Calculations on In3AlP2Sb2 (space group P3m1) with MACE-MPA-0 (machine-learned potential) (remark: without LO-TO splitting) yield a highest optical phonon frequency at Γ of 374 1/cm.
Calculations on Al5N2P2Sb (space group R3m) (on the lattice of Ga5N2P2Sb) with DFT (r2SCAN) yield an average nearest-neighbour interatomic distance of 2.139 angstrom and a first-shell ⟨d⟩ at the Al site of 2.190 angstrom.
Calculations on Cu3S3SeV (space group R3m, rhombohedral) with DFT (r2SCAN) yield a frequency of the lowest Γ-point optical mode (negative values denote imaginary frequencies) of 87.43 1/cm, an average electronic part of the relative permittivity of 7.072 and an orientationally averaged refractive index in the long-wavelength limit of 2.659.
Calculations on AuBaCaLa2 (space group P4/mmm, tetragonal) with optB88-vdW yield a bulk modulus B of 40 GPa.
Calculations on TiCo3B (space group Pm-3m) with r²SCAN+SOC (remark: doubtful: the average over energy may be far from the value at the Fermi level itself, and can even change the other way) yield an electronic DOS in a window of about ±0.2 eV centered on the Fermi energy of 0.309 states/eV per atom.
With r²SCAN+D3(BJ), we obtain for Se6SnTiZr (space group P3m1, trigonal) a formation energy per atom of -1.1 eV per atom.
With MACE-MPA-0+D3(BJ) (machine-learned potential), we obtain for K2NaSc3Se6 (space group Cm, monoclinic) a transverse elastic wave velocity in the polycrystal of 2.566 km s⁻¹ and a θD^el of 291.2 K.
With hybrid DFT (HSE06), we obtain for AuHf2Pd (space group Fm-3m, cubic) a mean atomic volume of 19 Å3/atom.
With hybrid DFT (HSE06), we obtain for Cl3Fr2I2Na3 (space group Cm, monoclinic) a calculated band gap Eg of 4.5 eV.
In experiments on CdO4Zn3 (alloy, P63mc), the band gap is 2.46 eV (film, near-band-edge luminescence). Calculations on CdO4Zn3 (space group R-3m, rhombohedral) with hybrid DFT (HSE06) yield a calculated Eg^dir of 2.040 eV and a hole effective mass mh* harmonically averaged over directions of 0.729 mₑ.
Calculations on Be3CdTe4 (space group Pmm2, orthorhombic) with DFT (r2SCAN) yield a frequency of the lowest Γ-point optical mode (negative values denote imaginary frequencies) of 48.99 1/cm.
Calculations on AsCuIn2Se2 (space group I-4m2, tetragonal) (ε_biax = +1.5% in the (001) plane) with BEEF-vdW yield a calculated band gap Eg of 0.0 eV.